Computed values

Within r2SCAN meta-GGA, RaAs2O6 (No. 227) is found to have a V/N of 12.1 Å³/atom. Within r2SCAN+U, Li2FeSiO4 (lithium iron silicate) (No. 129) is found to have a V/N of 11.2 Å³/atom. In experiments on Li2FeSiO4 (Pmn21), the volume is 10.44 Å³/atom (diffraction). Within r2SCAN meta-GGA, Hf2NiZn (Fm-3m) is found to have a V/N of 16.9 Å³/atom. Sr2CoSbO6 (No. 148) (no spin) was studied in DFT (PBE), where its V/N equals 12.2 Å³/atom. KAuF6 (potassium hexafluoroaurate) (No. 148) was studied in r2SCAN meta-GGA, where its V/N equals 14.6 Å³/atom. Experimentally, KAuF6 (R-3m) has a volume of 14.83 Å³/atom (diffraction). Within r2SCAN+U, FeSbOF6 (No. 9) is found to have a V/N of 15.0 Å³/atom. RhIrO4 (No. 65) was studied in r2SCAN meta-GGA, where its V/N equals 10.5 Å³/atom. Within r2SCAN+rVV10, ordered RbI1.5Br1.5 (No. 26) is found to have a V/N of 37.7 Å³/atom. Within DFT (PBE), YCu2 (No. 191) is found to have a V/N of 18.6 Å³/atom. In the lab, YCu2 (Imma) shows a volume of 18.07 Å³/atom (diffraction). Within r2SCAN+rVV10, SrSiO2Se (No. 8) is found to have a V/N of 20.4 Å³/atom. YMoN3 (No. 33) was studied in r2SCAN meta-GGA, where its V/N equals 12.2 Å³/atom. HgIBr (mercury(II) bromide iodide) (No. 12) was studied in r2SCAN+rVV10, where its V/N equals 35.6 Å³/atom. Within r2SCAN+rVV10, CsInBr3 (No. 164) is found to have a V/N of 41.8 Å³/atom. Within r2SCAN meta-GGA, Cs2AgAuO2 (No. 44) is found to have a V/N of 27.1 Å³/atom. Within r2SCAN+U+rVV10, NiHPO4·H2O (Cc) is found to have a V/N of 10.0 Å³/atom. Within r2SCAN meta-GGA, HgSiO2 (P6/mmm) is found to have a V/N of 19.2 Å³/atom. BiVO4 (bismuth vanadate) (No. 11) (no spin) was studied in DFT (PBE), where its V/N equals 14.0 Å³/atom. In experiments on BiVO4 (Pbcn), the volume is 13.46 Å³/atom (diffraction). Within r2SCAN meta-GGA, ReAlGe (No. 107) is found to have a V/N of 14.2 Å³/atom. Within r2SCAN+D4, LiH2PO4 (lithium dihydrogen phosphate) (No. 101) is found to have a V/N of 9.7 Å³/atom. In experiments on LiH2PO4 (Pna21), the volume is 10.29 Å³/atom (diffraction). C2H5NCl (C2/m) was studied in r2SCAN+D4, where its V/N equals 10.6 Å³/atom. NaLuHf2O6 (No. 146) was studied in r2SCAN meta-GGA, where its V/N equals 12.8 Å³/atom. Within r2SCAN+rVV10, CaHPO4·2H2O (Cc) is found to have a V/N of 9.1 Å³/atom. Experimentally, it has a volume of 9.34 Å³/atom (60 K, diffraction). Within r2SCAN meta-GGA, BaSrBi2O6 (No. 146) is found to have a V/N of 16.2 Å³/atom. Cs2PoBr6 (Fm-3m) was studied in r2SCAN+rVV10, where its V/N equals 36.5 Å³/atom. In experiments on it, the volume is 36.87 Å³/atom (diffraction). Cr2BPS6 (No. 11) was studied in DFT (PBE), where its V/N equals 20.6 Å³/atom. Within r2SCAN meta-GGA, NaLaTe2 (No. 164) is found to have a V/N of 35.5 Å³/atom. Within r2SCAN meta-GGA, PdUO4 (P21/c) is found to have a V/N of 13.8 Å³/atom. Within DFT (PBEsol), TaC (tantalum carbide) (No. 194) is found to have a V/N of 10.9 Å³/atom. Experimentally, TaC (Fm-3m) has a volume of 11.04 Å³/atom (diffraction). MgPdPtCu (No. 139) was studied in r2SCAN meta-GGA, where its V/N equals 14.3 Å³/atom. Within r2SCAN meta-GGA, CaSc2HfO6 (No. 146) is found to have a V/N of 12.4 Å³/atom. fcc copper was studied in r2SCAN meta-GGA, where its V/N equals 11.4 Å³/atom. Measurements on Cu (Fm-3m) find a volume of 11.81 Å³/atom (diffraction). Na5Au3O2 (P4/mmm) was studied in r2SCAN meta-GGA, where its V/N equals 18.4 Å³/atom.